Calculated properties

| compound | space group | case | theory | remark | result | observed |
|---|---|---|---|---|---|---|
| orthorhombic BiSbSe₃ | - | - | r2SCAN+rVV10 | - | bulk modulus 30 GPa | - |
| Fe₅Nb₂Zr | R3m, #160 | - | DFT-r2SCAN | - | density 7.97 g/cm³; energy above competing phases 48 meV/atom; cohesive energy 5.28 eV/atom; states at Fermi level 0.83 per eV per atom | - |
| Mg₂Gd₂O₅ | P3̄m1, #164 | - | DFT-r2SCAN | - | energy of formation -3.31 eV/atom | - |
| ScSn2SbS6 | P-1 | - | HSE06+D3 | - | net moment 0.00 μB/atom | - |
| CaSr₄O₅ | I4/m, #87 | - | DFT-r2SCAN | - | net moment 0.00 μB/atom | - |
| Cr5CoGa3 | I4mm | - | DFT-r2SCAN | - | energy above competing phases 36 meV/atom; states at Fermi level 0.35 per eV per atom | - |
| AlGeTe | R-3m | - | r2SCAN+rVV10 | - | shear modulus 21 GPa; Young's modulus 52 GPa | - |
| Ni4Pd | R-3m | - | r2SCAN+rVV10 | - | density 9.88 g/cm³; energy above competing phases 79 meV/atom; cohesive energy 4.74 eV/atom; states at Fermi level 1.16 per eV per atom | - |
| OsLaSi | P4/nmm, #129 | - | r2SCAN+rVV10 | - | volume 21.4 Å³/atom | - |
| Sn₈Ir₆Fe₄Ta₇Ti | P4̄m2, #115 | - | DFT-PBEsol | - | volume 17.8 Å³/atom | - |
| LaAsS | Pnma, #62 | - | r2SCAN+rVV10 | - | energy of formation -1.93 eV/atom | - |
| U4Co3Ni | Pmm2 | - | DFT-r2SCAN | the magnetic order is undecided | largest atomic moment 0.41 μB; magnetisation 0.00 T; size of the spin polarisation at Fermi level 0.00 %; lead of parallel spins over the best other order -1 meV per magnetic atom | - |
| rhombohedral Sb | R-3m | (0001) surface | r2SCAN+D4 | - | surface energy 0.26 J/m2 | - |
| SnCrAuTe₅ | Pm, #6 | - | r2SCAN+rVV10 | - | energy of formation -0.24 eV/atom | - |
| FeF₃ | P6₃22, #182 | - | r2SCAN+U | - | shear modulus 44 GPa; Young's modulus 107 GPa | - |
| FeRbO₂ | Pna2₁, #33 | - | DFT-r2SCAN | - | largest atomic moment 3.48 μB; magnetisation 0.00 T; lead of parallel spins over the best other order -475.9 meV per magnetic atom | FeRbO2 (Pbca): ordered moment = 3.925 μB (for Fe, neutron powder diffraction) |